Crystal	Space group	Functional	Remark	Result	experiment
BiTiRuO6	P312	r2SCAN+rVV10	-	largest site-resolved magnetic moment 1.53 μB; saturation magnetization 0.00 T; min(E_non-FM) − EFM -39 meV per magnetic atom	-
double perovskite Ba2NiMoO6	-	r²SCAN	-	largest site-resolved magnetic moment 1.66 μB; saturation magnetization 0.00 T; min(E_non-FM) − EFM -27 meV per magnetic atom	ordered moment 2.04 μB (for Ni, by neutron diffraction, on a powder)
Ti3Au2N2	R-3m	r²SCAN	-	largest site-resolved magnetic moment 0.36 μB; saturation magnetization 0.16 T; magnitude of the spin polarization at the Fermi level 16 %; min(E_non-FM) − EFM 5.9 meV per magnetic atom	-
HfFeP	Pnma	r²SCAN	-	largest site-resolved magnetic moment 2.13 μB; saturation magnetization 0.00 T; magnitude of the spin polarization at the Fermi level 0.00 %; min(E_non-FM) − EFM -49 meV per magnetic atom	-
Mn9Al	R-3m	r²SCAN	-	largest site-resolved magnetic moment 3.83 μB; saturation magnetization 0.29 T; magnitude of the spin polarization at the Fermi level 6 %	-
lithium nickel vanadate	P4_122	r²SCAN	-	largest site-resolved magnetic moment 1.60 μB; saturation magnetization 0.00 T; min(E_non-FM) − EFM -1 meV per magnetic atom	-
V3Fe3Si2	R32	r²SCAN	-	largest site-resolved magnetic moment 1.95 μB; saturation magnetization 0.00 T; magnitude of the spin polarization at the Fermi level 0.00 %; min(E_non-FM) − EFM -8 meV per magnetic atom	-
Ba5FeMo4O20	I4_1/a	r2SCAN+U	the magnetic order is undecided	largest site-resolved magnetic moment 1.45 μB; saturation magnetization 0.00 T; min(E_non-FM) − EFM 0.0 meV per magnetic atom	-